Simulation summary

According to GW (G0W0 from PBEsol), F2HfN2Zr (P-4m2) has a calculated bandgap of 4.8 eV.
Experiment gives NaSbO3 (ilmenite, R-3) a band gap of 3.6 eV. At the HSE03 level, cubic perovskite sodium antimonate shows a calculated bandgap of 0.9 eV.
When unstrained LiO (P63/mmc) is measured, the optical gap is 3.0 eV (powder, 295 K, UV/Vis diffuse reflectance). According to PBEsol, hexagonal LiO (P63/mmc) (+1% uniaxial strain along [11-20], other dimensions held) has a calculated bandgap of 2.1 eV.
According to LDA, O6SnSr2Zr (Fm-3m) has a calculated bandgap of 4.0 eV.
Experiment gives MgGeN2 (Pna21) a band gap of 4.28 eV (film, optical transmittance). According to PBE, magnesium germanium nitride (P3m1) (+4.5% shear deformation between [1-100] and [0001]) (remark: doubtful: the gap is so narrow that the bands may be crossed or inverted) has a calculated bandgap of 0.1 eV.
At the PBEsol+D3(BJ) level, CCa3Se (Pm-3m) (keeping the Ca3CTe lattice) shows a calculated bandgap of 0.0 eV.
At the HSE06@PBE level, Li7NaO4 (P-43m) (+4.5% shear deformation between [110] and [001]) shows a calculated bandgap of 6.0 eV.
At the PBEsol level, GaO3Sc (Cm) (+3.6% shear deformation between [001] and [010]) shows a calculated bandgap of 2.8 eV.